{"formula": "Ge", "xc": "LDA", "mean atomic volume [A^3/atom]": 23, "experiment": "volume 22.63 Å³/atom (298 K, diffraction)"}
{"formula": "Zr4Co7Ge6", "sg": "Im-3m, #229", "xc": "GGA-PBE", "mean atomic volume [A^3/atom]": 14}
{"formula": "B2AsSb", "sg": "R3m, #160", "xc": "GGA-PBE", "mean atomic volume [A^3/atom]": 16}
{"formula": "B4N3P", "sg": "Imm2, #44", "xc": "PBE+D3(BJ)", "mean atomic volume [A^3/atom]": 11}